[DFT-PBE] β-PbO2 (P42/mnm), -3% uniaxial strain along [001]: average volume per atom = 15 Å^3/atom; vs experimental value: unstrained PbO2 (P42/mnm): volume 13.87 Å³/atom (diffraction)
[PET-OMAD-S (machine-learned potential)] Co₂HfSi₂ (I4/mmm, no. 139): average volume per atom = 13 Å^3/atom
[PBE+D3(BJ)] Hf₃VS₈ (P2/m, no. 10): average volume per atom = 20 Å^3/atom
[DFT-PBE] BaSrIn2O5 (Cc), +1% uniaxial strain along [100]: average volume per atom = 17 Å^3/atom
[r²SCAN+rVV10] MgSnS₂ (P4/nmm, no. 129), P = 4 GPa: average volume per atom = 22 Å^3/atom
[MACE-MPA-0 (machine-learned potential)] SrNbO₃ (Cmcm, no. 63): average volume per atom = 13 Å^3/atom; vs experimental value: SrNbO3 (Pnma): volume 13.07 Å³/atom (diffraction)
[MACE-MPA-0 (machine-learned potential)] NbTa₂O₆ (P3̄m1, no. 164) (remark: doubtful: it relaxed to a cell whose proportions differ from the given one's by over 8%): average volume per atom = 11 Å^3/atom
[Stillinger-Weber (force field)] Zn₂SSe (P3m1, no. 156), P = 3 GPa: average volume per atom = 21 Å^3/atom
[MACE-MPA-0 (machine-learned potential)] Sn₃Hf₃N₈ (Imm2, no. 44): average volume per atom = 13 Å^3/atom
[MACE-MPA-0 (machine-learned potential)] Ti₄CN₃ (Pmmm, no. 47), P = 9 GPa: average volume per atom = 9 Å^3/atom
[DFT-PBE] Sc8AlGaN10 (R-3m): average volume per atom = 11 Å^3/atom
[DFT (LDA)] Pb₂ZrTiO₆ (P4mm, no. 99): average volume per atom = 13 Å^3/atom
[DFT-PBE] AgTe₃ (Im3̄m, no. 229), [111] axis strained uniaxially by -0.75%: average volume per atom = 29 Å^3/atom; vs experimental value: unstrained AgTe3 (R3m): volume 28.44 Å³/atom (diffraction)
[PET-OMat-S (machine-learned potential)] LaTaO₄ (P2/c, no. 13), [001] axis strained uniaxially by +1%: average volume per atom = 14 Å^3/atom; vs experimental value: unstrained LaTaO4 (Cmc21): volume 13.70 Å³/atom (diffraction)
[CHGNet 0.3.0 (machine-learned potential)] MgZnTe₂ (P3m1, no. 156), +1.5% (112̄0) biaxial strain: average volume per atom = 32 Å^3/atom
[revPBE] Sn₃SiO₈ (Cmmm, no. 65): average volume per atom = 11 Å^3/atom
[PET-OMAD-S (machine-learned potential)] Sn4SSeTe2 (P2/m), -1.5% biaxial strain in the (001) plane: average volume per atom = 28 Å^3/atom
[DFT-PBE] InGa₂PAs₂ (P3m1, no. 156), [112̄0] axis strained uniaxially by +2%: average volume per atom = 25 Å^3/atom
[DFT-PBEsol] chalcopyrite AgGaSe₂ (I4̄2d, no. 122), +1.5% (001) biaxial strain: average volume per atom = 25 Å^3/atom; vs experimental value: unstrained AgGaSe2 (I-42d): volume 24.42 Å³/atom (diffraction)
[DFT-PBEsol] IrPt₇ (Cmmm, no. 65), -1.5% (001) biaxial strain: average volume per atom = 15 Å^3/atom
[DFT-PBE] Ta₂HfNbCo₆Ge₂ (P3m1, no. 156): average volume per atom = 13 Å^3/atom
[MACE-MPA-0 (machine-learned potential)] WTiV₂O₈ (Pm, no. 6): average volume per atom = 11 Å^3/atom
[MACE-MPA-0 (machine-learned potential)] HfTi3O8 (Cm), at 20 GPa: average volume per atom = 11 Å^3/atom
[LAK] GeSi₄C (P3m1, no. 156): average volume per atom = 18 Å^3/atom
[DFT-PBEsol] InGa₂BN₄ (Cm, no. 8): average volume per atom = 11 Å^3/atom
[MACE-MPA-0 (machine-learned potential)] Ta₃VO₁₀ (Pm, no. 6), P = 5 GPa: average volume per atom = 13 Å^3/atom
[DFT-PBE] AuGaO2 (P3m1): average volume per atom = 14 Å^3/atom
[DFT-PBEsol] Y₂AlN₃ (Immm, no. 71): average volume per atom = 13 Å^3/atom
[PET-OMat-S (machine-learned potential)] HfSnO₄ (P4̄m2, no. 115): average volume per atom = 12 Å^3/atom
[vdW-DF-cx] θ-CuGa₂ (P4/mmm, no. 123): average volume per atom = 15 Å^3/atom; vs experimental value: volume 15.59 Å³/atom (diffraction)
[MACE-MPA-0 (machine-learned potential)] InGaAl₂P₄ (R3m, no. 160): average volume per atom = 22 Å^3/atom
[DFT-PBE] Na3VO4 (I-42m), +0.8% biaxial strain in the (001) plane: average volume per atom = 15 Å^3/atom